{"compound": "ZrGa₂O₃", "space_group": "#129", "method": "r²SCAN", "volume [A^3/atom]": 13.5}
{"compound": "GaRu₃Fe₂", "space_group": "#164", "method": "r²SCAN", "volume [A^3/atom]": 13.2}
{"compound": "InW₃", "space_group": "#223", "method": "r²SCAN", "volume [A^3/atom]": 16.6}
{"compound": "CO2", "space_group": "C2", "method": "optB86b-vdW", "volume [A^3/atom]": 9.1, "lab value": "CO2 (Pa-3): volume = 14.82 Å³/atom (150 K, diffraction)"}
{"compound": "Ta₂Mg₂O₅", "space_group": "#2", "system": "spin-unpolarized", "method": "r²SCAN", "volume [A^3/atom]": 11.3}
{"compound": "La₂O₂Se", "space_group": "#139", "method": "r2SCAN+rVV10", "volume [A^3/atom]": 20.4, "lab value": "La2O2Se (P-3m1): volume = 20.44 Å³/atom (diffraction)"}
{"compound": "CrFeO₃", "space_group": "#62", "method": "r2SCAN+U", "volume [A^3/atom]": 10.8}
{"compound": "MnCs₄Cl₆", "space_group": "#128", "method": "r2SCAN+U+rVV10", "volume [A^3/atom]": 35.4}
{"compound": "Be₂CdO₃", "space_group": "#167", "method": "r²SCAN", "volume [A^3/atom]": 12.0}
{"compound": "AlGaAg₂S₄", "space_group": "#82", "method": "r²SCAN", "volume [A^3/atom]": 21.4}
{"compound": "TiBO₃", "space_group": "#15", "method": "r²SCAN", "volume [A^3/atom]": 9.4, "lab value": "TiBO3 (R-3c): volume = 9.42 Å³/atom (diffraction)"}
{"compound": "As₂Se₂S", "space_group": "#12", "method": "r2SCAN+rVV10", "volume [A^3/atom]": 23.7}
{"compound": "Nb₂SnSe₄", "space_group": "#166", "system": "spin-unpolarized", "method": "r2SCAN+rVV10", "volume [A^3/atom]": 22.7}
{"compound": "Au₂PtHfSr", "space_group": "#63", "method": "r²SCAN", "volume [A^3/atom]": 22.2}
{"compound": "ScInHfS5", "space_group": "P-1", "method": "r2SCAN+rVV10", "volume [A^3/atom]": 22.7}
{"compound": "Cu₂TaSrAs₃", "space_group": "#52", "method": "r²SCAN", "volume [A^3/atom]": 21.4}